Calculated properties

* tetragonal Ti₂Ag₃ (I4/mmm), at a pressure of 5 GPa: PBEsol net spin moment 0.24 μB per atom
* tetragonal Sc₂ZrTiCo₄ (P4/mmm), under biaxial strain of +3.6% in the (100) plane: PBEsol net spin moment 0.24 μB per atom
* SnSi4C5 (P3m1): PET-MAD-S 1.6 (machine-learned potential) volume 11.5 Å3/atom
* trigonal Sn₆GeSi₅ (P3m1): HSE12s computed electronic band gap 0.00 eV
* trigonal RbIrS₂ (P3̄m1): LDA (remark: without LO-TO splitting) highest-frequency Γ mode without LO–TO splitting 351 cm^-1
* HfTaZr (Imma): PET-MAD-S 1.6 (machine-learned potential) (remark: without LO-TO splitting) highest-frequency Γ mode without LO–TO splitting 237 cm^-1
* orthorhombic ordered Mg₀.₂Zn₀.₈O (Immm), under biaxial strain of +2% in the (001) plane: r2SCAN electron effective mass m* 0.23 m_e
* monoclinic In₄PbGe₃Te₄ (Pm), under biaxial strain of +2.25% in the (001) plane: r²SCAN+D3(BJ) mean in-plane stress (negative in compression) 1.612 GPa
* Rh4Zn3Sn (I4/mmm): r²SCAN+rVV10 computed electronic band gap 0.00 eV
* HfSiO4 (Cmmm), +1.2% biaxial strain in the (010) plane: HSE06 lattice constant a 6.371 angstrom, unit-cell edge length b 6.480 angstrom, unit cell dimension c 2.981 angstrom, ρ_calc 7.302 g/cm³, average nearest-neighbor distance ⟨d_NN⟩ 1.860 angstrom, shortest bond length from Hf to its first coordination sphere 2.048 angstrom [measured: unstrained HfSiO4 (hafnon, zircon type, I41/amd): density 7 g/cm³]
* monoclinic ordered MnTe₀.₃₇₅Se₀.₆₂₅ (Cm), with the lattice vectors of Zn₈Te₃Se₅: HSE06 net spin moment 2.50 μB per atom
* orthorhombic SrRu₂Ga₅ (Immm): LDA electronic DOS in a window of about ±0.2 eV centered on the Fermi energy 0.495 states/eV per atom
* rhombohedral LiOsF₆ (R3̄): HSE06 unit cell dimension c 13.61 angstrom, ρ_calc 4.719 g/cm³, average nearest-neighbor distance ⟨d_NN⟩ 1.908 angstrom [measured: a = 5.106, c = 13.611 Å (299 K, synchrotron powder XRD)]
* monoclinic TlFeSe₂ (C2/m), [010] axis strained uniaxially by -3%: optB86b-vdW (remark: not the ground state; doubtful) electronic DOS in a window of about ±0.2 eV centered on the Fermi energy 0.721 states/eV per atom
* rhombohedral SrCdS₂O₈ (R3̄), with the lattice vectors of SrMgS₂O₈: PBEsol+D3(BJ) (remark: doubtful) hole eff. mass (directional harmonic avg.) 2.761 m_e
* orthorhombic CaFeSi₂ (Cmcm), at a pressure of 2.5 GPa: r2SCAN computed electronic band gap 0.00 eV
* monoclinic Ba₂AcLaO₄I₂ (Pm), Amm2 ordering, 71% unlike pairs: PBEsol ΔE relative to the Amm2 ordered structure (53% unlike pairs) -6.878 meV/atom
* LiAgCu4Ga2S8 (Amm2), at 15 GPa: r2SCAN electronic DOS in a window of about ±0.4 eV centered on the Fermi energy 0.503 states/eV per atom
* tetragonal LiBGeO₄ (I4̄), (110) in-plane biaxial strain of +1%, no out-of-plane cell relaxation: HSE06@PBE computed smallest valence-to-conduction band gap at the same k-point 6.869 eV
* orthorhombic Ni₃Sn (Pmmn): PBEsol electronic DOS in a window of about ±0.2 eV centered on the Fermi energy 0.634 states/eV per atom
* HfZrS₂Te₂, nanosheet: r2SCAN lattice constant a 3.811 angstrom, unit-cell edge length b 6.599 angstrom, average nearest-neighbor distance ⟨d_NN⟩ 2.657 angstrom, thickness between the outermost atoms 3.753 angstrom, shortest bond length from S to its first coordination sphere 2.532 angstrom, maximum distance from S to its first-shell neighbors 2.586 angstrom
* orthorhombic YSc₃AlN₅ (Imm2): BEEF-vdW volume 11.7 Å3/atom
* trigonal Nb₄V₂Mo₃ (P3̄m1), under biaxial strain of -1% in the (0001) plane: r2SCAN ε_⊥ (normal to the (0001) plane) 1.441 %
* CeCu2Sn2 (I4/mmm): MACE-MPA-0 (machine-learned potential) volume 21.4 Å3/atom